Relaxed structures from a DFT study of Mo on Pb's site in Pb2ZrTiO6 (R3m)

They can include metastable forms and reference structures, such as a clean host or a free molecule. Learned potentials proposed many of the starting structures, and made any amorphous part.

A periodic cell (MoO36Pb11Ti6Zr6, charge +2, atomic moments summing to 1.8 μB), relaxed in r2SCAN:
60
Lattice="5.7339 -6.621 -4.7477 -2.867 8.2762 -4.7477 5.7339 6.621 4.7477" pbc="T T T"
O 3.099 0.412 -8.052
O 4.191 2.691 -7.545
Ti 2.831 1.681 -6.198
O 4.315 0.803 -5.394
O 7.117 5.741 -5.307
O 4.25 5.752 -5.3
O 2.691 3.217 -5.158
O 1.348 5.893 -5.165
O 5.654 -1.874 -5.071
Pb 5.887 3.433 -4.848
Mo 6.042 -6.032 -4.413
Zr 5.598 0.019 -3.885
Zr 2.852 4.922 -3.859
Zr 8.652 5.087 -3.919
O 0.187 1.766 -2.989
O 7.147 -0.869 -2.859
O 5.939 1.803 -2.908
O 7.103 4.309 -2.853
O 2.986 6.715 -2.867
O 7.373 9.038 -2.941
O 4.415 4.108 -2.824
O 1.405 8.921 -2.793
O 4.217 9.2 -2.79
O 4.172 -0.69 -2.627
Pb 8.438 1.559 -2.553
O 1.4 4.117 -2.619
Pb 0.064 6.809 -2.594
Pb 5.851 -3.129 -2.524
Pb 2.606 1.601 -2.53
Pb 5.671 6.487 -2.515
Ti 5.722 3.297 -1.557
Ti -0.036 3.356 -1.554
Ti 2.83 -1.665 -1.493
Ti 8.662 -1.657 -1.505
Ti 2.868 8.254 -1.49
O 7.217 7.317 -0.658
O 4.349 12.106 -0.683
O 4.405 2.377 -0.571
O 7.344 2.609 -0.607
O 1.485 7.28 -0.556
O 8.365 -0.05 -0.511
O 10.405 1.902 -0.497
O 1.392 2.268 -0.494
O 5.753 4.931 -0.534
O 4.31 7.469 -0.54
O 2.745 9.868 -0.482
O 2.264 -0.122 -0.329
Pb 5.903 -0.167 -0.14
Pb 8.389 4.914 -0.142
Pb 2.685 5.103 -0.105
Pb 5.688 9.861 -0.144
Zr 8.641 1.623 0.835
Zr 3.037 1.761 0.839
Zr 5.659 6.57 0.879
O 8.69 3.427 1.821
O 2.82 3.443 1.874
O 7.207 5.696 1.873
O 4.132 5.836 1.952
O 4.331 10.682 2.025
Pb 5.908 3.221 2.242

A periodic cell (MoO36Pb11Ti6Zr6), relaxed in r2SCAN with forces of up to 0.19 eV/Å left:
60
Lattice="5.7339 -6.621 -4.7477 -2.867 8.2762 -4.7477 5.7339 6.621 4.7477" pbc="T T T"
O 4.223 2.412 -7.593
Ti 2.869 1.617 -6.225
O 2.778 3.356 -5.375
O 7.334 5.984 -5.352
O 5.486 -1.675 -5.275
O 4.341 0.907 -5.332
O 1.561 6.014 -5.282
O -1.26 5.845 -5.199
O 4.529 5.65 -5.057
Pb 5.695 3.262 -4.953
Pb 2.962 -1.699 -4.917
Zr 5.894 -0.111 -3.972
Zr 2.825 4.856 -3.85
Zr 8.514 4.962 -3.895
O 5.873 1.727 -2.979
O 1.472 8.82 -2.965
O 3.149 -3.113 -2.869
O 4.149 -0.403 -2.865
O 1.171 4.222 -2.854
O 6.862 4.267 -2.943
O 7.262 9.107 -2.889
O 4.021 3.5 -2.808
O 8.596 6.708 -2.833
O 4.217 9.122 -2.779
O 7.138 -1.012 -2.679
O 3.109 6.492 -2.651
Pb 5.609 -3.488 -2.529
Pb 8.861 1.597 -2.527
Pb 5.707 6.625 -2.513
Pb -0.043 6.675 -2.541
Mo 4.017 1.5 -2.058
Ti 5.756 3.216 -1.568
Ti 8.554 -1.707 -1.487
Ti 2.833 -1.635 -1.547
Ti 0.069 3.26 -1.492
Ti 2.899 8.278 -1.533
O 2.938 0.249 -0.777
O 5.494 5.074 -0.657
O 10.023 2.45 -0.567
O 1.468 7.367 -0.586
O 2.675 9.973 -0.623
O 8.639 0.002 -0.514
O 7.176 2.609 -0.485
O 7.182 7.429 -0.536
O 1.365 2.629 -0.392
O 4.245 2.644 -0.356
O 4.292 7.647 -0.435
Pb 5.753 -0.15 -0.161
Pb 3.122 4.964 -0.246
Pb 11.318 -0.026 -0.075
Pb 5.629 9.877 -0.024
Zr 8.547 1.66 0.845
Zr 2.818 1.646 0.878
Zr 5.823 6.605 0.87
O 4.172 5.795 1.825
O 7.171 5.547 1.899
O 5.688 8.354 1.935
O 4.193 10.578 1.856
O 3.032 3.298 2.086
Pb 5.569 3.347 2.227

A periodic cell (MoO36Pb11Ti6Zr6, atomic moments summing to 1.7 μB), relaxed in r2SCAN with forces of up to 0.19 eV/Å left:
60
Lattice="5.7339 -6.621 -4.7477 -2.867 8.2762 -4.7477 5.7339 6.621 4.7477" pbc="T T T"
O 4.219 2.413 -7.61
Ti 2.879 1.621 -6.241
O 2.8 3.357 -5.387
O 7.319 5.983 -5.352
O 5.506 -1.666 -5.295
O 4.357 0.917 -5.341
O 1.547 5.972 -5.28
O 4.495 5.676 -5.078
Pb 5.68 3.271 -4.95
Pb 2.987 -1.632 -4.862
Pb 2.925 8.013 -4.74
Zr 5.881 -0.093 -3.956
Zr 8.52 4.978 -3.896
Zr 2.823 4.803 -3.847
O 6.847 4.3 -2.959
O 3.127 -3.131 -2.86
O 4.125 -0.489 -2.916
O 5.917 1.727 -2.946
O 1.172 4.205 -2.858
O 1.457 8.83 -2.947
O 7.253 9.104 -2.887
O 4.037 3.49 -2.821
O 3.079 6.56 -2.787
O 8.587 6.715 -2.83
O 4.195 9.118 -2.814
O 7.16 -1.025 -2.728
Pb 5.609 -3.466 -2.531
Pb 8.841 1.612 -2.509
Pb 5.744 6.642 -2.505
Pb -0.022 6.68 -2.534
Mo 4.02 1.474 -2.059
Ti 5.791 3.264 -1.56
Ti 8.546 -1.702 -1.494
Ti 2.836 -1.647 -1.53
Ti 0.061 3.269 -1.484
Ti 2.883 8.297 -1.508
O 2.922 0.195 -0.759
O 5.509 5.093 -0.663
O 10.033 2.437 -0.561
O 1.475 7.345 -0.61
O 2.682 9.966 -0.609
O 8.606 0.005 -0.522
O 7.195 2.63 -0.502
O 7.198 7.435 -0.527
O 4.288 7.63 -0.463
O 4.454 12.441 -0.453
O 1.363 2.632 -0.387
O 4.271 2.666 -0.344
Pb 3.113 4.936 -0.189
Pb 11.332 -0.003 -0.078
Pb 5.606 9.89 -0.017
Zr 8.548 1.674 0.844
Zr 2.826 1.651 0.855
Zr 5.82 6.614 0.872
O 4.176 5.774 1.817
O 7.153 5.547 1.908
O 5.682 8.355 1.932
O 4.187 10.576 1.857
O 3.016 3.295 2.085
Pb 5.568 3.376 2.218

A periodic cell (MoO36Pb11Ti6Zr6, charge +1, atomic moments summing to 0.9 μB), relaxed in r2SCAN with forces of up to 0.15 eV/Å left:
60
Lattice="5.7339 -6.621 -4.7477 -2.867 8.2762 -4.7477 5.7339 6.621 4.7477" pbc="T T T"
O 4.218 2.403 -7.613
Ti 2.874 1.624 -6.227
O 2.781 3.366 -5.398
O 5.49 -1.681 -5.256
O 4.347 0.939 -5.305
O 1.552 5.988 -5.276
O 7.315 5.966 -5.347
O -1.272 5.86 -5.191
O 4.503 5.652 -5.087
Pb 5.712 3.291 -4.996
Pb 2.987 -1.672 -4.909
Pb 2.906 8.039 -4.738
Zr 5.891 -0.107 -3.964
Zr 2.772 4.836 -3.885
Zr 8.515 4.975 -3.883
O 6.821 4.273 -2.961
O 3.15 -3.103 -2.866
O 4.151 -0.386 -2.858
O 5.872 1.705 -2.891
O 1.143 4.238 -2.859
O 1.444 8.816 -2.923
O 7.25 9.098 -2.885
O 3.919 3.409 -2.833
O 3.081 6.566 -2.796
O 8.584 6.702 -2.81
O 4.197 9.129 -2.805
O 7.181 -1.034 -2.741
Pb 5.613 -3.471 -2.548
Pb 8.86 1.6 -2.513
Pb 5.726 6.645 -2.502
Pb -0.046 6.673 -2.537
Mo 3.966 1.554 -2.118
Ti 8.545 -1.696 -1.479
Ti 2.832 -1.625 -1.544
Ti 5.812 3.248 -1.546
Ti 0.071 3.261 -1.493
Ti 2.885 8.292 -1.51
O 2.979 0.25 -0.782
O 5.511 5.045 -0.657
O 10.05 2.427 -0.554
O 1.487 7.343 -0.579
O 2.681 9.965 -0.606
O 8.606 -0.005 -0.507
O 7.218 2.645 -0.511
O 7.186 7.44 -0.528
O 4.288 7.605 -0.468
O 4.336 2.543 -0.374
O 1.413 2.632 -0.437
Pb 3.103 4.97 -0.15
Pb 11.319 -0.022 -0.08
Pb 5.595 9.879 -0.029
Zr 2.819 1.638 0.867
Zr 8.562 1.671 0.856
Zr 5.836 6.613 0.868
O 4.192 5.789 1.828
O 7.183 5.568 1.909
O 5.687 8.361 1.92
O 4.173 10.577 1.875
O 3.05 3.299 2.053
Pb 5.577 3.374 2.232

A periodic cell (MoO36Pb11Ti6Zr6, charge +1, atomic moments summing to 2.7 μB), relaxed in r2SCAN with forces of up to 0.29 eV/Å left:
60
Lattice="5.7339 -6.621 -4.7477 -2.867 8.2762 -4.7477 5.7339 6.621 4.7477" pbc="T T T"
O 4.213 2.44 -7.616
Ti 2.884 1.624 -6.242
O 2.795 3.351 -5.384
O 7.303 5.952 -5.352
O 5.522 -1.666 -5.279
O 4.368 0.931 -5.337
O 1.531 5.967 -5.288
O 4.482 5.651 -5.131
Pb 3.002 -1.581 -4.869
Pb 5.625 3.253 -4.906
Pb 2.909 8.047 -4.748
Zr 5.886 -0.09 -3.948
Zr 8.537 4.984 -3.888
Zr 2.825 4.816 -3.837
O 3.117 -3.147 -2.85
O 4.087 -0.509 -2.948
O 1.177 4.216 -2.852
O 6.865 4.233 -2.928
O 1.451 8.827 -2.922
O 7.219 9.053 -2.883
O 7.174 -1.05 -2.766
O 5.788 1.669 -2.801
O 4.072 3.515 -2.831
O 3.071 6.581 -2.818
O 8.612 6.706 -2.828
O 4.203 9.106 -2.833
Pb 5.639 -3.429 -2.505
Pb 8.848 1.63 -2.516
Pb -0.011 6.67 -2.531
Pb 5.705 6.767 -2.498
Mo 3.826 1.436 -2.16
Ti 2.826 -1.678 -1.534
Ti 8.558 -1.686 -1.477
Ti 0.072 3.274 -1.481
Ti 5.849 3.398 -1.518
Ti 2.887 8.311 -1.504
O 2.882 0.176 -0.768
O 10.05 2.402 -0.562
O 5.543 5.036 -0.639
O 1.493 7.354 -0.561
O 2.717 9.956 -0.6
O 8.57 -0.008 -0.522
O 4.339 2.532 -0.467
O 7.203 2.683 -0.516
O 7.217 7.405 -0.528
O 4.327 7.604 -0.508
O 4.439 12.409 -0.459
O 1.393 2.636 -0.407
Pb 11.36 0.017 -0.073
Pb 3.058 4.918 -0.107
Pb 5.615 9.922 -0.023
Zr 8.568 1.693 0.843
Zr 2.843 1.644 0.857
Zr 5.826 6.641 0.891
O 4.181 5.81 1.826
O 7.144 5.542 1.91
O 5.7 8.366 1.934
O 4.193 10.579 1.868
O 3.058 3.329 1.989
Pb 5.592 3.38 2.232

A periodic cell (MoO36Pb11Ti6Zr6, charge -2, atomic moments summing to 1.8 μB), relaxed in r2SCAN with forces of up to 0.21 eV/Å left:
60
Lattice="5.7339 -6.621 -4.7477 -2.867 8.2762 -4.7477 5.7339 6.621 4.7477" pbc="T T T"
O 4.228 2.545 -7.566
Ti 2.842 1.653 -6.222
O 4.335 0.892 -5.361
O 5.55 -1.628 -5.348
O 2.859 3.34 -5.309
O 4.391 5.73 -5.286
O 7.215 5.847 -5.328
O 1.466 5.945 -5.245
Pb 5.649 3.38 -4.872
Zr 5.782 -0.024 -3.953
Zr 2.804 4.927 -3.878
Zr 8.561 4.99 -3.9
O 4.082 -0.82 -2.976
O 5.658 1.812 -2.947
O 4.415 4.178 -2.915
O 8.728 6.748 -2.883
O 1.514 8.944 -2.907
O 7.28 9.066 -2.871
O 7.129 -0.89 -2.771
O 1.277 4.12 -2.829
O 7.07 4.173 -2.805
O 2.993 6.599 -2.682
O 4.267 9.159 -2.667
Pb 6.01 -3.421 -2.556
Pb 8.841 1.684 -2.55
Pb 5.543 6.464 -2.493
Pb -0.051 6.713 -2.484
Mo 3.986 0.996 -1.855
Ti 8.667 -1.655 -1.558
Ti 2.927 -1.621 -1.577
Ti 5.715 3.251 -1.565
Ti 0.069 3.295 -1.518
Ti 2.872 8.292 -1.502
O 8.664 0.009 -0.593
O 9.906 2.567 -0.573
O 4.138 2.695 -0.561
O 5.572 5.04 -0.58
O 1.419 7.411 -0.561
O 4.371 12.217 -0.58
O 2.597 0.008 -0.541
O 7.04 2.489 -0.476
O 7.203 7.446 -0.519
O 4.279 7.53 -0.454
O 2.747 9.903 -0.504
O 1.24 2.554 -0.35
Pb 5.923 -0.147 -0.165
Pb 8.7 4.797 -0.184
Pb 3.046 4.98 -0.148
Pb 5.6 9.991 -0.108
Pb 0.066 0.064 -0.045
Zr 2.939 1.638 0.815
Zr 8.608 1.603 0.872
Zr 5.832 6.644 0.864
O 4.161 5.776 1.823
O 4.298 10.63 1.838
O 2.814 3.398 1.899
O 8.614 3.391 1.853
O 7.099 5.57 1.949
O 5.603 8.325 1.999
Pb 5.944 3.35 2.252

A periodic cell (MoO36Pb11Ti6Zr6, charge -1, atomic moments summing to 2.6 μB), relaxed in r2SCAN with forces of up to 0.17 eV/Å left:
60
Lattice="5.7339 -6.621 -4.7477 -2.867 8.2762 -4.7477 5.7339 6.621 4.7477" pbc="T T T"
O 4.213 2.519 -7.595
Ti 2.846 1.649 -6.235
O 4.367 0.913 -5.358
O 5.543 -1.645 -5.342
O 2.938 3.339 -5.318
O 4.318 5.819 -5.277
O 1.43 5.858 -5.275
O 7.184 5.85 -5.332
Pb 5.598 3.351 -4.851
Pb 3.169 8.051 -4.785
Zr 5.777 -0.036 -3.976
Zr 2.785 4.875 -3.881
Zr 8.543 5.009 -3.907
O 4.118 -0.841 -2.934
O 5.694 1.791 -2.911
O 4.395 4.164 -2.891
O 2.993 6.665 -2.86
O 8.726 6.744 -2.865
O 7.147 -0.916 -2.835
O 1.264 4.123 -2.821
O 7.06 4.187 -2.818
O 1.465 8.963 -2.835
O 4.21 9.088 -2.838
O 7.273 9.063 -2.842
Pb 5.97 -3.361 -2.534
Pb 8.786 1.704 -2.526
Pb 5.579 6.478 -2.469
Pb -0.078 6.709 -2.526
Mo 4.005 0.993 -1.844
Ti 8.655 -1.651 -1.568
Ti 2.916 -1.65 -1.562
Ti 0.07 3.291 -1.516
Ti 5.744 3.278 -1.547
Ti 2.842 8.302 -1.509
O 8.523 0.009 -0.561
O 9.929 2.53 -0.571
O 5.612 5.034 -0.56
O 1.469 7.353 -0.582
O 4.338 12.258 -0.576
O 2.674 -0.014 -0.495
O 7.102 2.546 -0.508
O 4.219 2.647 -0.504
O 7.228 7.443 -0.505
O 4.294 7.484 -0.538
O 2.839 9.89 -0.522
O 1.267 2.534 -0.379
Pb 8.681 4.807 -0.196
Pb 0.123 0.091 -0.051
Pb 3.032 5.007 -0.119
Pb 5.544 9.999 -0.082
Zr 2.93 1.657 0.847
Zr 8.645 1.624 0.876
Zr 5.831 6.664 0.862
O 4.151 5.8 1.844
O 2.791 3.402 1.936
O 8.561 3.391 1.867
O 4.277 10.653 1.851
O 7.1 5.611 1.967
O 5.59 8.357 1.96
Pb 5.935 3.394 2.22

A periodic cell (MoO36Pb11Ti6Zr6, charge -4), relaxed in r2SCAN with forces of up to 0.18 eV/Å left:
60
Lattice="5.7339 -6.621 -4.7477 -2.867 8.2762 -4.7477 5.7339 6.621 4.7477" pbc="T T T"
O 4.213 2.544 -7.595
Ti 2.869 1.634 -6.238
O 4.347 0.885 -5.39
O 5.587 -1.633 -5.324
O 2.924 3.333 -5.313
O 4.343 5.815 -5.298
O 7.179 5.77 -5.317
O 1.333 5.719 -5.245
Pb -0.036 3.581 -4.984
Pb 5.723 3.3 -4.94
Zr 5.762 -0.031 -3.858
Zr 2.841 4.976 -3.902
Zr 8.567 4.983 -3.879
O 4.007 -0.814 -3.043
O 5.568 1.877 -3.045
O 4.445 4.263 -2.916
O 8.636 6.762 -2.882
O 7.273 9.134 -2.866
O 7.245 -0.871 -2.828
O 1.342 4.086 -2.797
O 7.075 4.184 -2.767
O 1.471 9.018 -2.762
O 2.893 6.646 -2.721
Pb 6.005 -3.515 -2.606
Pb 8.899 1.688 -2.557
Pb 5.63 6.348 -2.496
O 4.311 9.229 -2.453
Pb 0.088 6.698 -2.404
Mo 4.051 0.926 -1.793
Ti 8.662 -1.678 -1.576
Ti 2.975 -1.574 -1.59
Ti 5.674 3.181 -1.574
Ti 0.088 3.313 -1.528
Ti 2.897 8.323 -1.471
O 4.018 2.763 -0.653
O 2.52 0.014 -0.559
O 8.81 0.01 -0.644
O 9.88 2.604 -0.558
O 5.593 5.022 -0.563
O 4.316 12.205 -0.58
O 7.061 2.534 -0.455
O 1.387 7.402 -0.537
O 7.2 7.475 -0.51
O 4.213 7.435 -0.398
O 2.681 9.835 -0.361
Pb 5.954 0.023 -0.26
O 1.191 2.522 -0.317
Pb 8.682 4.713 -0.214
Pb 0.055 0.072 -0.09
Pb 3.033 5.029 -0.147
Zr 2.994 1.609 0.766
Zr 5.835 6.662 0.844
Zr 8.54 1.545 0.863
O 8.574 3.373 1.82
O 4.234 5.672 1.816
O 4.338 10.652 1.85
O 2.778 3.367 1.9
O 7.075 5.563 1.956
O 5.578 8.276 2.068
Pb 5.936 3.473 2.219

A periodic cell (MoO36Pb11Ti6Zr6, charge -3, atomic moments summing to 0.9 μB), relaxed in r2SCAN with forces of up to 0.25 eV/Å left:
60
Lattice="5.7339 -6.621 -4.7477 -2.867 8.2762 -4.7477 5.7339 6.621 4.7477" pbc="T T T"
O 4.236 2.531 -7.583
Ti 2.868 1.637 -6.234
O 4.343 0.893 -5.368
O 5.566 -1.638 -5.34
O 2.915 3.338 -5.318
O 1.358 5.75 -5.255
O 4.323 5.838 -5.291
O 7.166 5.777 -5.305
Pb 5.72 3.309 -4.908
Zr 5.756 -0.042 -3.91
Zr 2.84 4.949 -3.901
Zr 8.567 4.984 -3.891
O 4.003 -0.833 -3.063
O 5.646 1.81 -2.94
O 4.458 4.239 -2.931
O 8.649 6.755 -2.875
O 7.291 9.127 -2.879
O 7.205 -0.861 -2.814
O 1.33 4.095 -2.8
O 2.904 6.653 -2.755
O 1.516 9.022 -2.831
O 7.089 4.182 -2.75
Pb 5.998 -3.501 -2.597
Pb 8.875 1.696 -2.571
Pb 5.622 6.382 -2.493
O 4.32 9.214 -2.477
Pb 0.064 6.716 -2.447
Mo 4.032 0.933 -1.809
Ti 8.655 -1.671 -1.567
Ti 2.95 -1.61 -1.613
Ti 5.681 3.235 -1.555
Ti 0.081 3.304 -1.541
Ti 2.896 8.327 -1.481
O 8.779 0.013 -0.626
O 9.863 2.605 -0.571
O 4.027 2.765 -0.644
O 5.605 5.028 -0.557
O 1.372 7.399 -0.57
O 4.319 12.194 -0.593
O 2.645 -0.021 -0.51
O 7.197 7.475 -0.516
O 7.013 2.464 -0.445
O 4.209 7.422 -0.417
O 2.67 9.835 -0.381
O 1.189 2.506 -0.336
Pb 5.979 -0.025 -0.176
Pb 8.708 4.738 -0.243
Pb 5.676 10.179 -0.221
Pb 0.07 0.088 -0.064
Pb 3.032 5.053 -0.147
Zr 2.966 1.64 0.786
Zr 5.839 6.671 0.849
Zr 8.567 1.573 0.864
O 8.576 3.381 1.82
O 4.213 5.689 1.821
O 4.332 10.653 1.84
O 2.777 3.376 1.921
O 7.064 5.582 1.986
O 5.574 8.286 2.057
Pb 5.914 3.46 2.211

A periodic cell (MoO36Pb11Ti6Zr6, charge +2), relaxed in r2SCAN with forces of up to 0.14 eV/Å left:
60
Lattice="5.7339 -6.621 -4.7477 -2.867 8.2762 -4.7477 5.7339 6.621 4.7477" pbc="T T T"
O 4.392 2.363 -7.322
O 3.042 -0.052 -7.237
Ti 2.772 1.732 -6.655
O 5.712 -1.65 -5.258
O 2.694 3.183 -5.259
Pb 5.776 3.6 -5.302
O 4.272 5.701 -5.325
O 7.041 5.781 -5.082
O 1.232 5.687 -4.947
Zr 2.874 4.926 -3.964
Zr 8.59 5.077 -3.899
Zr 5.741 0.03 -3.8
O 3.757 1.093 -3.722
Mo 2.234 1.948 -3.711
O 7.356 8.948 -3.132
Pb 0.114 6.824 -2.969
O 7.257 -1.036 -2.927
O 4.577 4.117 -2.879
O 1.511 8.916 -2.83
Pb 5.81 -3.141 -2.718
O 0.401 1.571 -2.716
Pb 8.529 1.86 -2.702
O 1.651 3.695 -2.738
O 2.9 6.499 -2.657
O 4.327 8.948 -2.726
O 3.028 -3.39 -2.643
O 7.378 3.982 -2.632
Pb 5.419 6.684 -2.619
O 4.514 -1.098 -2.509
O 6.103 1.563 -2.509
Ti 2.897 -1.6 -1.635
Ti 5.673 3.309 -1.628
Ti -0.042 3.424 -1.553
Ti 8.617 -1.588 -1.543
Ti 2.787 8.351 -1.545
O 10.038 2.43 -0.668
O 8.404 -0.036 -0.567
Pb 0.142 0.314 -0.598
O 4.264 12.332 -0.553
O 4.42 2.461 -0.462
Pb 8.341 4.818 -0.456
O 5.872 4.959 -0.541
O 7.097 7.631 -0.537
O 2.797 9.887 -0.482
Pb 5.527 10.278 -0.507
O 2.778 -0.13 -0.368
Pb 5.731 0.202 -0.372
Pb 2.723 5.25 -0.388
O 4.187 7.332 -0.436
O 1.387 7.417 -0.438
O 7.184 2.616 -0.314
O 1.257 2.475 -0.23
Zr 2.893 1.745 0.698
Zr 5.713 6.603 0.749
Zr 8.564 1.675 0.788
O 4.522 10.671 1.826
O 7.303 5.597 1.889
O 4.359 5.657 2.038
O 3.024 3.213 2.119
Pb 5.674 3.493 2.091

A periodic cell (MoO36Pb11Ti6Zr6, charge +4), relaxed in HSE06:
60
Lattice="5.7339 -6.621 -4.7477 -2.867 8.2762 -4.7477 5.7339 6.621 4.7477" pbc="T T T"
O 4.114 2.433 -7.542
Pb 2.986 4.776 -7.189
Ti 2.908 1.554 -6.192
Pb 3.166 -1.632 -5.285
O 4.187 0.665 -5.318
O 2.743 3.273 -5.31
O 7.057 5.604 -5.281
O 4.297 5.663 -5.314
O 5.597 -1.744 -5.227
O 1.367 5.701 -5.217
Pb 5.858 3.487 -4.883
Pb 0.29 3.178 -4.834
Pb 3.101 8.092 -4.706
Zr 5.885 -0.124 -4.034
Zr 8.679 5.012 -3.962
Zr 2.985 4.8 -3.791
O 2.561 1.738 -3.013
O 7.292 -0.979 -2.887
O 2.766 6.622 -2.906
O 7.1 9.058 -2.885
O 4.09 -0.661 -2.761
O 5.435 1.549 -2.812
O 7.113 3.974 -2.81
O 1.252 4.178 -2.768
O 8.41 6.677 -2.836
O 1.475 9 -2.834
O 4.21 8.96 -2.828
O 4.463 4.101 -2.732
Pb 5.893 6.88 -2.661
Pb 0.285 6.462 -2.607
Pb 8.705 1.863 -2.517
Mo 3.772 1.108 -2.08
Ti 8.589 -1.623 -1.517
Ti 0.084 3.17 -1.536
Ti 5.87 3.461 -1.503
Ti 2.828 8.331 -1.523
Ti 2.959 -1.885 -1.429
O 2.86 0.042 -0.721
O 4.175 2.284 -0.663
O 7.063 2.349 -0.571
O 9.95 2.419 -0.551
O 1.386 7.371 -0.596
O 7.031 7.449 -0.572
O 4.261 12.526 -0.57
O 4.15 7.346 -0.5
O 2.784 9.843 -0.506
O 8.556 -0.156 -0.438
O 1.291 2.504 -0.38
O 5.769 4.81 -0.31
Pb 11.264 0.112 -0.052
Pb 2.829 4.731 -0.123
Zr 5.509 6.689 0.692
Zr 2.785 1.515 0.926
Zr 8.514 1.803 0.868
O 2.958 3.297 1.828
O 8.504 3.559 1.885
O 5.563 8.345 1.911
O 4.387 5.623 2.043
O 4.196 10.72 2.045
Pb 5.471 3.352 2.188

A periodic cell (MoO36Pb11Ti6Zr6, charge +3, net moment 1 μB), relaxed in HSE06:
60
Lattice="5.7339 -6.621 -4.7477 -2.867 8.2762 -4.7477 5.7339 6.621 4.7477" pbc="T T T"
O 4.129 2.433 -7.575
Pb 3.029 4.778 -7.206
Ti 2.907 1.566 -6.217
O 4.182 0.679 -5.333
O 2.757 3.277 -5.33
O 7.049 5.603 -5.284
O 4.283 5.687 -5.321
O 5.604 -1.72 -5.247
Pb 3.176 -1.641 -5.229
O 1.367 5.685 -5.225
Pb 0.29 3.179 -4.829
Pb 5.841 3.429 -4.822
Pb 3.085 8.129 -4.721
Zr 5.86 -0.091 -3.972
Zr 8.664 4.995 -3.963
Zr 2.973 4.824 -3.804
O 2.483 1.742 -3.069
O 7.297 -0.965 -2.887
O 2.751 6.633 -2.906
O 8.411 6.687 -2.865
O 7.12 9.056 -2.889
O 4.107 -0.717 -2.783
O 5.493 1.59 -2.801
O 7.108 3.957 -2.821
O 4.461 4.13 -2.757
O 1.243 4.183 -2.785
O 1.489 9.016 -2.844
O 4.219 8.953 -2.83
Pb 5.89 6.856 -2.666
Pb 0.248 6.464 -2.566
Pb 8.681 1.867 -2.508
Mo 3.687 1.116 -2.13
Ti 8.593 -1.629 -1.512
Ti 0.068 3.184 -1.543
Ti 5.825 3.4 -1.488
Ti 2.812 8.319 -1.524
Ti 2.97 -1.877 -1.433
O 2.846 -0.001 -0.692
O 4.221 2.338 -0.646
O 7.087 2.355 -0.561
O 1.364 7.397 -0.592
O 7.02 7.443 -0.601
O 4.248 12.509 -0.584
O 9.949 2.449 -0.548
O 4.14 7.331 -0.51
O 2.794 9.833 -0.507
O 8.567 -0.151 -0.445
O 1.293 2.517 -0.4
O 5.756 4.801 -0.319
Pb 2.813 4.712 -0.134
Pb 11.308 0.089 -0.047
Zr 5.501 6.681 0.679
Zr 2.824 1.522 0.873
Zr 8.526 1.791 0.877
O 2.931 3.307 1.818
O 8.48 3.546 1.878
O 5.535 8.35 1.897
O 4.399 5.618 2.042
O 4.199 10.727 2.037
Pb 5.472 3.351 2.188

A periodic cell (MoO36Pb11Ti6Zr6, charge +2, net moment 2 μB), relaxed in HSE06 with forces of up to 0.13 eV/Å left:
60
Lattice="5.7339 -6.621 -4.7477 -2.867 8.2762 -4.7477 5.7339 6.621 4.7477" pbc="T T T"
O 4.13 2.387 -7.649
Ti 2.911 1.67 -6.238
O 5.767 -1.697 -5.324
O 4.177 0.76 -5.265
O 2.696 3.302 -5.331
O 7.143 5.726 -5.312
O 1.471 5.922 -5.318
O 4.363 5.751 -5.167
Pb 5.978 3.501 -5.07
Pb 3.064 -1.526 -4.956
Pb 0.148 3.262 -4.939
Pb 2.774 8.207 -4.767
Zr 5.759 0.022 -3.867
Zr 2.856 4.922 -3.896
Zr 8.678 5 -3.917
O 4.285 -1.107 -3.012
O 6.917 4.024 -2.955
O 1.125 4.203 -3.011
O 1.389 8.954 -2.872
O 7.142 8.955 -2.898
O 7.214 -0.919 -2.792
O 2.731 6.628 -2.785
O 8.422 6.645 -2.811
O 4.183 8.996 -2.834
O 5.26 1.554 -2.594
O 3.928 3.749 -2.617
Pb 5.565 -3.179 -2.516
Pb 8.935 1.754 -2.522
Pb 0.215 6.626 -2.482
Pb 5.919 6.787 -2.546
Mo 3.425 1.937 -1.915
Ti 2.843 -1.679 -1.605
Ti 0.079 3.353 -1.582
Ti 8.509 -1.615 -1.49
Ti 5.918 3.41 -1.486
Ti 2.918 8.279 -1.483
O 3.112 0.238 -0.9
O 1.746 2.544 -0.878
O 7.236 2.568 -0.572
O 5.718 4.974 -0.591
O 7.093 7.498 -0.569
O 2.734 9.918 -0.561
O 8.665 -0.05 -0.527
O 10.199 2.409 -0.492
O 4.181 7.428 -0.474
O 1.369 7.476 -0.488
O 4.356 12.506 -0.48
O 4.402 2.536 -0.356
Pb 11.279 0.05 -0.066
Pb 2.99 5.104 -0.09
Zr 2.796 1.665 0.942
Zr 8.532 1.681 0.873
Zr 5.837 6.632 0.87
O 4.279 5.667 1.875
O 7.271 5.656 1.861
O 5.638 8.364 1.864
O 2.873 3.318 1.989
O 8.657 3.313 2.033
O 4.204 10.62 2.014
Pb 5.597 3.498 2.242
